| formula | symmetry | system | theory | remark | result | observed |
|---|---|---|---|---|---|---|
| MgCd₆ZnSe₈ | I4̄m2, #119 | Sb_Se (next to 3 Cd and 1 Mg), sublattice concentration 1/16 | HSE06 | doubtful | calculated widest gap near the Fermi level 0.323 eV; net spin moment of the cell 1 μB; largest spin moment on one atom 0.403 μB | - |
| kesterite Cu₂ZnGeS₄ | I4̄, #82 | Mo_Zn, sublattice concentration 1/4 | r2SCAN+D3(BJ)-ATM | - | calculated widest gap near the Fermi level 0.280 eV; calculated gap between filled and empty levels 0.100 eV | undoped Cu2ZnGeS4 (I-4): band gap 2.07 eV (300 K, optical transmission) |
| Ruddlesden–Popper Ba₃Sn₂O₇ | - | Nb_Sn, sublattice concentration 1/4 | r2SCAN+rVV10 | doubtful: the moment doesn't fit the electron count, so bands are partly filled on this k-mesh | calculated widest gap near the Fermi level 3.170 eV; calculated gap between filled and empty levels 0.000 eV | - |
| Sn₂F₃Cl | P2₁3, #198 | S_Cl, sublattice concentration 1/4 | HSE12s | - | calculated widest gap near the Fermi level 3.406 eV; calculated gap between filled and empty levels 0.000 eV; net spin moment of the cell 1 μB; largest spin moment on one atom 0.493 μB | - |
| ScO₂ | C2/m, #12 | Mg_Sc, sublattice concentration 1/8 | HSE06 | doubtful: a missing or small moment may come from starting with too little spin, or none | calculated widest gap near the Fermi level 4.734 eV; calculated gap between filled and empty levels 0.000 eV | - |
| ZnHfN₂ | I4̄2d, #122 | C_N, sublattice concentration 1/16 | HSE06 | - | calculated widest gap near the Fermi level 1.334 eV; calculated gap between filled and empty levels 1.259 eV; net spin moment of the cell 1 μB; largest spin moment on one atom 0.342 μB | - |
| KCeSiS₄ | P2₁/m, #11 | - | HISS | doubtful | calculated widest gap near the Fermi level 3.930 eV | optical gap 2.68 eV (powder, diffuse reflectance) |
| Tl₂ZnSiTe₄ | I4̄2m, #121 | V_Tl⁰, simulation box of 32 atoms | LDA | - | calculated widest gap near the Fermi level 0.584 eV; calculated gap between filled and empty levels 0.000 eV | - |
| Th3P4-type Zr₃N₄ | - | In_Zr, sublattice concentration 1/12 | HSE06 | - | calculated widest gap near the Fermi level 1.866 eV; calculated gap between filled and empty levels 0.000 eV | undoped Zr3N4 (cubic (c-Zr3N4), I-43d): band gap 1.6 eV |
| cation-ordered rock salt Li₃NbO₄ | - | vanadium dopant on a Nb site, sublattice concentration 1/4 | DD-r2SCANH | - | calculated widest gap near the Fermi level 5.397 eV; calculated gap between filled and empty levels 5.397 eV | - |
| CaMnF5 | C2/c | - | r2SCAN+rVV10 | not the ground state | calculated widest gap near the Fermi level 1.182 eV; calculated gap between filled and empty levels 0.697 eV | - |
| ZnMoO₄ | P2₁/c, #14 | - | HSE06 | - | calculated widest gap near the Fermi level 5.964 eV; calculated gap between filled and empty levels 5.964 eV | ZnMoO4 (P2/c): optical gap 3.17 eV (at an unstated temperature, by optical absorption, on a powder of microcrystals) |
| Ca₂AsI | R3̄m, #166 | - | HSE06 | - | calculated widest gap near the Fermi level 2.247 eV; calculated gap between filled and empty levels 2.247 eV | - |
| Cd₂HgTe₃ | C2, #5 | vanadium dopant on a Cd site, dopant: V, 5.56% | r²SCAN | - | calculated widest gap near the Fermi level 0.667 eV; calculated gap between filled and empty levels 0.667 eV | - |
| Cs4In2S5 | P-1 | Rb substituting for Cs (3-fold site), 1 in 16 | RS-DDH | - | calculated widest gap near the Fermi level 4.152 eV; calculated gap between filled and empty levels 4.152 eV | - |
| cubic Hf₃N₄ | - | Ag_Hf, sublattice concentration 1/24 | r2SCAN+D3(BJ) | - | calculated widest gap near the Fermi level 1.196 eV; calculated gap between filled and empty levels 0.000 eV | undoped Hf3N4 (I-43d): band gap 2.05 eV (soft X-ray absorption and emission spectroscopy) |